Crystal & Space group & Case & experimental value & Method & Remark & Result \\
\hline
ZnWO4 & P2/c & - & - & r2SCAN meta-GGA & the highest of several in any direction & ω_LO(q → 0) 897 cm⁻¹ \\
triclinic CuWO4 & P-1 & using the r²SCAN-relaxed structure & optical gap = 2.3 eV (from a fit that assumes an indirect gap, at room temperature, by optical absorption, on a single crystal) & PBE0 & - & calculated band gap 4.30 eV \\
orthorhombic CsSCN & Pnma & - & - & DFT (PBE) & - & calculated band gap 4.28 eV \\
3C-SiC & F-43m & - & refractive index = 2.647 (β, at 589 nm); SiC (α (4H or 6H)): size of the birefringence = 0.043 (single crystal, at 589 nm) & r2SCAN meta-GGA & of the electrons alone, at long wavelengths & optical index n 2.55; double refraction 0.000 \\
rock salt TmTe & Fm-3m & 4f in valence & C11 = 102 GPa, C12 = 6 GPa & HSEsol & - & G_iso 28.6 GPa; isotropic Young's modulus 69.6 GPa; Poisson's ratio of a randomly oriented polycrystal 0.216; C11 104 GPa; C12 9.5 GPa; C13 9.5 GPa \\
monoclinic CaFeSi2O6 & C2/c & - & shear modulus = 61 GPa (hedenbergite, single crystal, 298 K, isotropic average) & r²SCANh & - & G_iso 54.6 GPa; isotropic Young's modulus 142 GPa; Poisson's ratio of a randomly oriented polycrystal 0.303; C11 219 GPa; C12 91.1 GPa; C13 69.1 GPa \\
cubic Laves phase TmPt2 & - & - & a = 7.556 Å (MgCu2 type (C15)) & BLYP & - & unit cell dimension a 7.771 angstrom \\
Th3P4-type Hf3N4 & - & - & - & vdW-DF3-opt2 & - & E_f -1.80 eV/atom \\